PtS₂ in R3̄m, No. 166, sheet, 2 layers | HSE06+D3 | calculated E_gap: 2.16 eV; vs measured: PtS2 (1T layered, P-3m1): band gap = 1.03 eV (few layers, film, 3.8 nm, 77 K, STS)
(101̄0)-oriented In₃NiPd surface in P3̄m1, No. 164, 3.8 Å film | r²SCAN | calculated E_gap: 0.00 eV
(001)-oriented Ag₄Se₅Sn surface in I4/m, No. 87, 8.2 Å film | BEEF-vdW | calculated E_gap: 0.00 eV
Co₃NiPt₄ in P1, No. 1 | HSE06 | calculated E_gap: 0.00 eV
α-CTa₂ | HSE12s | calculated E_gap: 0.00 eV; vs measured: band gap = 0 eV (a metal, no gap)
(100)-oriented CuV₃ surface in Cmmm, No. 65, 9.2 Å film | optPBE-vdW | calculated E_gap: 0.00 eV
Au₂In₂Pd₃Sn in R3m, No. 160 | GAM | calculated E_gap: 0.00 eV
(101)-oriented FHSr surface in P4/nmm, No. 129, 13.3 Å film | r²SCAN | calculated E_gap: 3.51 eV
(110)-oriented Al₄HfIr₅ surface in P4/mmm, No. 123, 4.2 Å film | BEEF-vdW | calculated E_gap: 0.00 eV
(112̄0)-oriented 2H-Au surface, 8.6 Å film | mBEEF | calculated E_gap: 0.00 eV; vs measured: bulk Au (Fm-3m): band gap = 0 eV (a metal, no gap)
(100)-oriented CaGaInPd₂ surface in P4/nmm, No. 129, 6.5 Å film | r²SCAN | calculated E_gap: 0.00 eV
Ag₄In₅, (100) film, about 10 Å thick, with Au for the outermost In | r²SCAN | calculated E_gap: 0.00 eV
Be3ZnO4 in I-42m | HISS | calculated E_gap: 7.51 eV
Mo₈Ta₂W in C2/m, No. 12 | HSE06 | calculated E_gap: 0.00 eV
AlO₃Sc, (010) film, about 8 Å thick (on the ordered crystal's own axes), with Ga for the outermost Sc | LDA | calculated E_gap: 2.78 eV
(001)-oriented α-AgO₃V surface in C2/c, No. 15, 5.3 Å film | HISS | calculated E_gap: 3.86 eV